Calculated properties

Calculations on tetragonal Ti3NbRu4 in P4/mmm with PET-OMat-S (machine-learned potential) yield an atomic volume of 15.0 Å³/atom.
Calculations on orthorhombic NbZr3C2N2 in Cmmm with BEEF-vdW yield an atomic volume of 12.2 Å³/atom.
With BEEF-vdW, we obtain for tetragonal BeMgZn2S4 in P-42m an atomic volume of 19.5 Å³/atom.
Calculations on trigonal SnGeTiO6 in P312 with LAK yield an atomic volume of 10.7 Å³/atom.
Calculations on La2Rh2Ag in P2/m (+2.4% biaxial strain in the (001) plane) with PET-MAD-S 1.6 (machine-learned potential) yield an atomic volume of 24.0 Å³/atom.
Calculations on KBaHgSb in F-43m with MS2 yield an atomic volume of 35.5 Å³/atom.
Calculations on monoclinic KNaSb2O4 in C2 with PBEsol yield an atomic volume of 17.8 Å³/atom.
Calculations on Cr3Si in Pm-3n (-1.2% biaxial strain in the (001) plane) with r2SCAN yield an atomic volume of 11.0 Å³/atom. In the lab, unstrained Cr3Si (Pm-3n) shows a volume of 11.81 Å³/atom (diffraction).
Calculations on orthorhombic In in Cmcm with r2SCAN yield an atomic volume of 26.6 Å³/atom. In experiments on In (I4/mmm), the volume is 26.02 Å³/atom (diffraction).
Calculations on trigonal InGe2SbSe5 in P3m1 with optB88-vdW yield an atomic volume of 27.0 Å³/atom.
With PET-OMAD-S (machine-learned potential), we obtain for In3Ga3NAs5 in Pmm2 an atomic volume of 23.0 Å³/atom.
With PBEsol, we obtain for L11 PdPt in R-3m an atomic volume of 14.7 Å³/atom.
Calculations on rhombohedral CdHg4Se2Te3 in R3m with AM05 yield an atomic volume of 32.6 Å³/atom.
With SCAN, we obtain for Ag3B in P6322 an atomic volume of 15.2 Å³/atom.
Calculations on tetragonal NaLaVO4 in P4/nmm (-0.75% uniaxial strain along [001]) with HSE06 (remark: not the ground state) yield an atomic volume of 12.7 Å³/atom.
Calculations on cubic Sc3InO in Pm-3m with LAK yield an atomic volume of 18.3 Å³/atom.
With PBEsol, we obtain for tetragonal ordered PbS0.5Se0.5 in I4_1/amd (at 2 GPa) an atomic volume of 26.2 Å³/atom.
With HSE06, we obtain for Pt2AgCu5 in I4/mmm an atomic volume of 13.5 Å³/atom.
With HSE06, we obtain for W in Pm-3n (+0.75% biaxial strain in the (001) plane) an atomic volume of 16.2 Å³/atom. Experimentally, unstrained W (Pm-3n) has a volume of 16.42 Å³/atom (diffraction).
Calculations on orthorhombic AgGaSeTe in I2_12_12_1 with WC yield an atomic volume of 27.6 Å³/atom.
Calculations on orthorhombic Hf2TiV6Mn3 in Immm with r²SCAN+rVV10 yield an atomic volume of 13.9 Å³/atom.
With HSEsol, we obtain for hexagonal TiNbAl in P6_3/mmc an atomic volume of 16.2 Å³/atom.
Calculations on monoclinic In2PbGeTe2 in Cm with r²SCAN+rVV10 yield an atomic volume of 34.4 Å³/atom.
With HSEsol, we obtain for Ga2Se2Te in I41md (-3% uniaxial strain along [001]) an atomic volume of 27.5 Å³/atom. In the lab, unstrained Ga2Se2Te (I41md) shows a volume of 28.26 Å³/atom (diffraction).